DFT results

- Cs2NaTa3O9 (P-3m1): MACE-MPA-0 (machine-learned potential) Voigt–Reuss–Hill shear modulus 108.7 GPa, VRH Young's modulus 269.8 GPa, elastic stiffness coefficient c11 319.8 GPa, elastic stiffness coefficient c12 99.47 GPa, elastic stiffness coefficient c13 105.8 GPa, elastic stiffness coefficient c33 303.4 GPa
- Ti2HgI3Br (Cm): rVV10 (remark: doubtful: it includes the strain energy of another functional's geometry) E_form -0.88 eV per atom
- AlB4N5 (I-4), +4.5% biaxial strain in the (001) plane: vdW-DF2 calculated E_gap 3.88 eV
- YBC (P-6m2): RPA@r2SCAN (remark: doubtful: the cell and its end members may not have kept one structure) ΔH_mix relative to YB2 (P6/mmm) and YC2 (P6/mmm) -108.8 meV per atom
- InB3N4 (P-43m): SevenNet-0 (machine-learned potential) Voigt–Reuss–Hill shear modulus 90.46 GPa, VRH Young's modulus 248.1 GPa, elastic stiffness coefficient c11 425.6 GPa, elastic stiffness coefficient c12 268.2 GPa, elastic stiffness coefficient c44 99.30 GPa, ν_VRH 0.371
- TiAg (Pmma), +2.4% biaxial strain parallel to (010): LDA+SOC total magnetic moment per atom 0.10 μB/atom
- rutile stannic oxide: DD-r2SCANH calculated E_gap 3.98 eV [measured: band gap = 3.8 eV (rutile, powder, UV-vis-NIR diffuse reflectance)]
- Mg2Ge2PBi2As (C2): vdW-DF-cx ΔH_mix relative to Mg2Ge2PAs3 (C2) and Mg2Ge2PBi3 (C2) 27.35 meV per atom
- Hf2CSn (R-3m): vdW-DF2 volume per atom 18.8 Å3/atom
- Ga2SnS (I-42d): GW (G₀W₀@HSE06) calculated E_gap 1.05 eV
- Ba2AlTaO6 (Fm-3m): HSEsol me* 0.78 m_e
- InGaP2 (Cm): r²SCAN E_form -0.42 eV per atom
- barium tungstate (P21/m): r²SCAN relative total energy (I41/a phase taken as zero) 74.43 meV per atom
- SrRuCoAs2 (I-4m2): r2SCAN+SOC DOS near EF (about ±0.2 eV) 0.381 states/eV per atom
- La2Pd2PBiO2 (P4mm): GGA-PBEsol softest optical mode frequency at q = 0 (negative if unstable) 45.68 cm⁻¹
- Co5Al4Si (P4/mmm): GGA-PBEsol (remark: without LO-TO splitting) highest phonon wavenumber at q = 0 (without LO–TO splitting) 413 cm⁻¹
- ScCo4Au (F-43m): WC (remark: doubtful) DOS near EF (about ±0.2 eV) 1.316 states/eV per atom
- V2W (P-3m1): SCAN DOS near EF (about ±0.2 eV) 1.214 states/eV per atom, avg. Fermi velocity vF 3.395 10⁵ m/s
- Ta4SbC2As (P-6m2): GGA-PBEsol softest optical mode frequency at q = 0 (negative if unstable) 72.15 cm⁻¹, phonon resistivity ρph perpendicular to c at T = 300 K 28.84 μΩ-cm, e-ph resistivity at 300 K (I ∥ c) 29.37 μΩ-cm, λ 0.534, mean free path of electrons at 300 K 5.484 nm
- Cs2LiAlCl6 (Fm-3m), +2.25% biaxial strain parallel to (111): HSE lattice parameter a 10.27 Å, mass density 3.140 g cm⁻³, mean distance to the closest neighbouring atom 2.647 Å, shortest Al–neighbor distance in the first coordination shell 2.360 Å, d_max from Al to its first coordination shell 2.360 Å, perpendicular strain ε⊥ along the (111) normal -0.961 %
- ScAgNiSn (F-43m): r²SCAN room-temperature resistivity 40.0 μΩ-cm
- Lu3ScTi2Co6 (Cm): GGA-PBEsol mass density 9.473 g cm⁻³, mean distance to the closest neighbouring atom 2.559 Å, lattice parameter a 8.813 Å, lattice parameter b 6.130 Å, c-axis length 6.970 Å, angle β between the conventional lattice vectors a and c 108.4 deg
- Na4Ta3NbO12 (Im-3m): SevenNet-0 (machine-learned potential) Voigt–Reuss–Hill shear modulus 99.71 GPa, VRH Young's modulus 254.6 GPa, elastic stiffness coefficient c11 412.4 GPa, elastic stiffness coefficient c12 79.06 GPa, elastic stiffness coefficient c44 69.76 GPa, ν_VRH 0.277
- Cs2NaInI4 (P2/m), +2% biaxial strain parallel to (001): MACE-MPA-0 (machine-learned potential) volume per atom 49.8 Å3/atom